Simulation summary

We ran DFT-PBE on HfZr₃S₄O₄ in Cmmm and found that its volume is 17.3 Å³/atom.
When InAlSn₂O₆ in R3 is calculated with DFT-PBEsol, the mean electron effective mass is 1.32 m_e.
We ran DFT (r2SCAN) on AuGaF₄ in Cmmm and found that its mean electron effective mass is 0.63 m_e.
We ran DFT-PBEsol on Ga₂S₂Te in I4₁md (+2.4% biaxial strain in the (001) plane) and found that its volume is 26.0 Å³/atom.
When LaLuTa₂O₈ in C2 (-3.6% biaxial strain in the (100) plane, other dimensions held) is calculated with HSE06@PBE, the calculated smallest direct gap is 5.978 eV.
We ran PBE+D3(BJ) on Hf2ZrTaSe8 in P2/m (-1% uniaxial strain along [010]) and found that its volume is 23.1 Å³/atom.
We ran DFT (LDA) on WS2 in P63/mmc (-3% biaxial strain in the (0001) plane) and found that its energy relative to the unstrained cell is 33.02 meV/atom and its mean in-plane stress, positive in tension is -10.65 GPa.
We ran DFT (LDA) on lanthanum scandate in C2/m (remark: doubtful) and found that its hole mass (harmonic mean over directions) is 1.698 m_e.
We ran DFT-PBE on TiVC₂ in P4/mmm and found that its density of states within about 0.2 eV of the Fermi level is 0.437 states/eV per atom, its mean Fermi velocity is 4.211 10⁵ m/s, its shear modulus (Hill average) is 199.8 GPa, its Young's modulus (Hill average) is 482.8 GPa, its elastic constant C11 is 531.5 GPa and its elastic constant C12 is 166.4 GPa.
We ran B3LYP+D3(BJ) on Mg₂SnGeO₆ in R3 and found that its calculated smallest direct gap is 5.074 eV.
We ran hybrid DFT (HSE06) on an isolated sheet of TiMoSeTe₃ (on the lattice of WMoSeTe3) (remark: doubtful: this k-mesh is coarse for a metal) and found that its work function is 5.09 eV.
When ordered Cd₀.₇₅Zn₀.₂₅S in Cm is calculated with DFT-PBE, the mean distance from the S site to its 4 nearest neighbours is 2.513 Å.
We ran PW91 on ordered Ga₀.₅Al₀.₅Bi in P3m1 and found that its calculated band gap is 0.00 eV.
When HFeO2 (Cmcm) is measured, the volume is 9.26 Å³/atom (diffraction). We ran SevenNet-l3i5 (machine-learned potential) on HFeO₂ in Cmcm (started as Cmcm) and found that its volume is 9.1 Å³/atom.
When Zr₂GeSiS₂ in P-4m2 (-1.6% biaxial strain in the (001) plane) is calculated with DFT-PBEsol, the lowest optical phonon at the zone centre (negative if imaginary) is 133.2 cm⁻¹.
We ran PBE+D3(BJ) on ordered In₀.₂₅Ga₀.₇₅Te in P3m1 (+2% uniaxial strain along [1-100], other dimensions held) and found that its mean distance to the nearest neighbour is 2.636 Å, its shortest distance from In to its first shell of neighbours is 2.620 Å and its longest distance from In to its first shell of neighbours is 2.832 Å.